{"formula": "Nb₂NiAl₃", "sg": "P6₃/mmc", "case": "biaxially strained by +1.2% in the (101̄0) plane", "xc": "DFT-r2SCAN", "length of lattice vector c [angstrom]": 7.881, "density [g/cm3]": 6.001, "mean distance to the closest neighbouring atom [angstrom]": 2.593, "minimum first-shell coordination distance d_min of Ni [angstrom]": 2.462, "maximum distance from Ni to its first-shell neighbors [angstrom]": 2.474, "relative change in the (101̄0) interplanar spacing [%]": -0.619}
{"formula": "ErCoC", "sg": "P4₂/mmc", "case": "+1.6% axial strain in the [100] direction", "xc": "DFT-PBEsol", "length of lattice vector c [angstrom]": 6.636, "density [g/cm3]": 9.170, "mean distance to the closest neighbouring atom [angstrom]": 2.016, "minimum first-shell coordination distance d_min of C [angstrom]": 1.788, "maximum distance from C to its first-shell neighbors [angstrom]": 1.818, "⟨ε⊥⟩ [%]": -0.357}
{"formula": "Ca₂Au₅Al₂", "sg": "P4/mmm", "case": "biaxially strained by -0.5% in the (100) plane", "xc": "DFT-r2SCAN", "length of lattice vector c [angstrom]": 8.583, "density [g/cm3]": 10.21, "mean distance to the closest neighbouring atom [angstrom]": 2.709, "minimum first-shell coordination distance d_min of Au [angstrom]": 2.516, "maximum distance from Au to its first-shell neighbors [angstrom]": 3.257, "relative change in the (100) interplanar spacing [%]": 0.526}
{"formula": "TiRhCu₂", "sg": "I4/mmm", "case": "+1.5% axial strain in the [100] direction", "xc": "DFT-r2SCAN", "length of lattice vector c [angstrom]": 8.118, "density [g/cm3]": 8.833, "mean distance to the closest neighbouring atom [angstrom]": 2.537, "minimum first-shell coordination distance d_min of Cu [angstrom]": 2.537, "maximum distance from Cu to its first-shell neighbors [angstrom]": 2.724, "⟨ε⊥⟩ [%]": -0.613}
{"formula": "C20H8Cl2Mn2O8S2", "sg": "P-1", "xc": "r²SCAN+rVV10", "remark": "doubtful", "length of lattice vector c [angstrom]": 9.302, "experimental value": "a = 8.247, b = 8.872, c = 9.558 Å (single crystal, 133 K, single-crystal X-ray diffraction, on the paper's own axes)"}
{"formula": "SnZnHf2O6", "sg": "R3", "xc": "r²SCAN+rVV10", "remark": "doubtful: two programs disagree under rev-vdW-DF2", "length of lattice vector c [angstrom]": 18.47}
{"formula": "Ni₆SiGe", "sg": "P4/mmm", "case": "+2% axial strain in the [100] direction", "xc": "DFT-r2SCAN", "length of lattice vector c [angstrom]": 6.959, "density [g/cm3]": 8.705, "mean distance to the closest neighbouring atom [angstrom]": 2.443, "minimum first-shell coordination distance d_min of Si [angstrom]": 2.424, "maximum distance from Si to its first-shell neighbors [angstrom]": 2.492, "⟨ε⊥⟩ [%]": -0.623}
{"formula": "minium (red lead)", "case": "biaxially strained by -1% in the (100) plane", "xc": "DFT-r2SCAN", "length of lattice vector c [angstrom]": 6.579, "density [g/cm3]": 8.683, "mean distance to the closest neighbouring atom [angstrom]": 2.193, "minimum first-shell coordination distance d_min of Pb [angstrom]": 2.159, "maximum distance from Pb to its first-shell neighbors [angstrom]": 2.341, "relative change in the (100) interplanar spacing [%]": 1.594, "experimental value": "unstrained Pb3O4 (minium, P42/mbc): a = 8.815, c = 6.565 Å (298 K, X-ray diffraction), density 9.1 g/cm³ (given as specific gravity)"}
{"formula": "Pb3NiN2O", "sg": "P4/mmm", "xc": "DFT-r2SCAN", "remark": "doubtful", "length of lattice vector c [angstrom]": 8.884}
{"formula": "CsCuF6", "sg": "R-3", "xc": "DFT-HSE06", "length of lattice vector c [angstrom]": 7.970, "density [g/cm3]": 3.595, "mean distance to the closest neighbouring atom [angstrom]": 1.932}
{"formula": "CrTiNbN₃", "sg": "P3m1", "case": "biaxially strained by +1.5% in the (101̄0) plane", "xc": "DFT-PBEsol", "length of lattice vector c [angstrom]": 7.341, "density [g/cm3]": 6.771, "mean distance to the closest neighbouring atom [angstrom]": 2.085, "minimum first-shell coordination distance d_min of N [angstrom]": 2.049, "maximum distance from N to its first-shell neighbors [angstrom]": 2.206, "relative change in the (101̄0) interplanar spacing [%]": -1.108}
{"formula": "CaB₂F₈", "sg": "P3̄m1", "case": "biaxially strained by +1.6% in the (0001) plane", "xc": "rev-vdW-DF2", "remark": "doubtful", "length of lattice vector c [angstrom]": 4.824, "relative change in the (0001) interplanar spacing [%]": -2.614}